Calculated properties

T′-phase La$_2$CuO$_4$ (1 0 0), thickness t = 4.0 Å by optB88-vdW -> theoretical bandgap 0.00 eV
In$_2$GaSeS$_3$ (space group P3m1), ultrathin sheet, layer count 1 by r²SCAN+D3(BJ) -> cleavage energy 0.29 J m⁻²
CrTi$_3$ZrN$_5$ (1 1 0) (space group I4mm), thickness t = 8.6 Å by DFT (PBEsol) -> WF 2.91 eV
α-cristobalite SiO2 (space group P41212), (001) surface, 8.8 Å film by DFT (PBEsol) -> ionisation energy 8.08 eV; vs experiment: SiO2 (amorphous): ionisation energy = 9.4 eV
AlBN$_2$ (space group R3m) by rSCAN -> theoretical bandgap 3.79 eV
orthorhombic LiMgN by B3LYP -> theoretical largest spacing between adjacent energy levels near the Fermi level 4.184 eV, theoretical highest occupied to lowest unoccupied eigenvalue gap 4.184 eV; vs experiment: LiMgN (alloy, Fm-3m): band gap = 3.3 eV
Ru (0001), thickness t = 10.6 Å by r²SCAN+SOC -> WF 4.94 eV; vs experiment: work function = 5.51 eV ((0001) face)
In2SiS (space group R3m), neutral In-on-Si antisite, 28-atom cell by DFT (PBEsol) -> N(E) within ~0.4 eV of E$_F$ 0.243 states/eV per atom
MgZn$_5$O$_6$ (10$\bar{1}$0) (space group P31m), thickness t = 9.7 Å by DFT (PBEsol) -> EA 4.72 eV
ScAuSi (space group P$\bar{6}$m2), Ag$_{Au}$, site fraction 1/8 by DFT (r2SCAN) -> lattice parameter along the a axis 4.229 Å, lattice parameter c 6.868 Å, average distance from the impurity site to the 3 nearest atoms 2.514 Å, volume change per atom 0.129 %
Td-WTe$_2$, ultrathin sheet, layer count 1 by DFT (LDA) -> WF 4.64 eV; vs experiment: WTe2 (Pmn21): work function = 4.9 eV ((001) face, laser ARPES)
NaLiNb$_2$O$_6$ (space group R3) by DFT (PBEsol) -> ΔH$_{mix}$ relative to LiNbO$_3$ (R$\bar{3}$) and NaNbO$_3$ (R$\bar{3}$) 9.122 meV/atom
CdGeI4 (space group Pm), sheet, 1 layer by DFT (LDA) -> cleavage energy 0.20 J m⁻²
IrRuNi$_2$Cu$_4$Al$_8$ (space group Immm) by SevenNet-0 (machine-learned potential) -> formation enthalpy -0.54 eV atom⁻¹
B27 FeB (0 0 1), thickness t = 8.0 Å by MACE-MPA-0 (machine-learned potential) -> surface energy 2.82 J m⁻²
ordered Bi$_2$S$_{1.5}$Se$_{1.5}$ (space group C2/m), ultrathin sheet, 2 ML by PBE0@PBE -> theoretical E$_g$ (direct) 1.603 eV